| Compound | Space group | Case | Theory | Remark | Result | lab value |
|---|---|---|---|---|---|---|
| FePt5Zn4 | P4/mmm | (110) surface, 6.0 Å film | r²SCAN+rVV10 | - | maximum site-projected spin moment 3.500 Bohr magnetons | - |
| monoclinic diindium trisulfide | Cm | atomically thin sheet, 2 layers thick | TPSS | - | electron effective mass 0.40 mₑ | - |
| TiWCo3Al3 | P-4m2 | Hf substituting for W, 1 in 4 | r2SCAN | - | D(E) averaged from about 0.4 eV below to about 0.4 eV above E_F 0.615 states/eV per atom; DOS spin polarization near E_F -14.77 %; net μ_spin per cell 22.38 Bohr magnetons; maximum site-projected spin moment 1.738 Bohr magnetons | - |
| rhombohedral BeRb4P2 | R-3m | (11-20) facet, 5.7 Å slab | HSE06 | - | calculated E_gap 0.9 eV | - |
| hexagonal Ga6Pd5NiHf6 | P-6 | close dopant pair | r2SCAN | - | D(E) averaged from about 0.4 eV below to about 0.4 eV above E_F 0.368 states/eV per atom; binding energy E_b of the defect pair (negative for attraction) -0.059 eV | - |
| tetragonal ZnCrTi2 | P4/mmm | (110) facet, 6.5 Å slab | HSE06 | doubtful: it includes the strain energy of another functional's geometry | surface energy σ 2.4 J/m² | - |
| hexagonal Sn2Pd4CaSr | P-6m2 | In-on-Sn substitution, 1/8 substitution | r2SCAN | - | D(E) averaged from about 0.4 eV below to about 0.4 eV above E_F 0.469 states/eV per atom | - |
| orthorhombic copper germanium sulphide | Imm2 | (100) facet, 3.7 Å slab | PBEsol | - | E_vac − E_CBM 4.2 eV | - |
| Sc6AsP2Sb3 | C2/m | - | r2SCAN | - | mass per unit volume 4.813 g/cm3; mean nearest-neighbour distance 2.750 Å; cell length a 6.825 Å; b-axis length 11.81 Å; unit cell dimension c 6.986 Å; β (conventional cell) 109.0 deg | - |
| Pd3PtZnCd | I4/mmm | - | r2SCAN | - | Debye characteristic temperature from elastic data 275.6 K | - |
| zinc-blende AlAs | F-43m | Ir substituting for Al, 1 in 27 | r2SCAN | doubtful | net μ_spin per cell 0.250 Bohr magnetons; maximum site-projected spin moment 0.096 Bohr magnetons | - |
| orthorhombic Ti5B6 | Cmmm | Ta-on-Ti substitution (site 3 of 3), 1/20 substitution | HSE06 | doubtful: the average over energy may be far from the value at the Fermi level itself, and can even change the other way | D(E) averaged from about 0.4 eV below to about 0.4 eV above E_F 0.288 states/eV per atom | - |
| tetragonal Cu6Pt | I4/mmm | - | r2SCAN | - | D(E) averaged from about 0.4 eV below to about 0.4 eV above E_F 0.352 states/eV per atom | - |
| rhombohedral lanthanum sesquioxide | R-3c | - | MACE-MPA-0 (machine-learned potential) | - | bulk elastic modulus 99 GPa | La2O3 (P-3m1): bulk modulus 113 GPa (powder, high-pressure equation of state) |
| orthorhombic B2NP | Pmn21 | (100) facet, 10.0 Å slab | HSE06 | - | calculated direct band gap 2.629 eV | - |
| hexagonal AlTaTiC | P-6m2 | N-on-C substitution, 1/8 substitution | HISS | - | D(E) averaged from about 0.4 eV below to about 0.4 eV above E_F 0.256 states/eV per atom | - |